DFT results

[the study of adsorption in HSE06 (starting from r2SCAN+rVV10's structures)] (001) AgHg₂GaTe₄ surface [I4̄2m] (remark: at this coverage): adsorption energy of H by HSE06 = 1.36 eV
[DFT-r2SCAN] AuScO₂ [R3̄m]: energy of formation = -2.4 eV per atom
[r2SCAN+D4] laitakarite (Bi₄Se₃) [R3̄m]: volume = 31 Å³ per atom [experimental value: volume = 30.08 Å³/atom (diffraction)]
[DFT-HSE06] Ba₃Lu₂O₆ [I4/mmm]: calculated band gap = 3.9 eV
[HSE06, as a correction to r2SCAN+rVV10] (110) ZnGa₂GeN₄ surface [I4̄2m]: ionisation energy by HSE06 = 6.64 eV, electron affinity by HSE06 at the most stable face = 3.49 eV
[DFT-r2SCAN] (210) Heusler TbPd₂Sn surface: work function = 3.6 eV
[r2SCAN+D4] (0001) 3R-Ta₂CS₂ surface: work function = 5.5 eV
[DFT-r2SCAN] (116) chalcopyrite CdGeAs₂ surface: surface energy = 0.6 J/m²
[the study of doping limits (r2SCAN, against HSE06's band edges)] LiInO₂ [R3̄m]: n-type doping limit below the conduction-band bottom = 0.34 eV, p-type doping limit above the valence-band top = 1.86 eV, lower doping limit = 0.34 eV
[DFT-r2SCAN] ZrTi4N [C2/c], neutral N vacancy: change of the net moment by a vacancy = 0.00 μB
[r2SCANh] Ba₁₅SnTe₈O₄₀ [P1]: volume = 16 Å³ per atom
[DFT-r2SCAN] CaCuAs2O7 [P21/c]: net moment = 0.0 μB per atom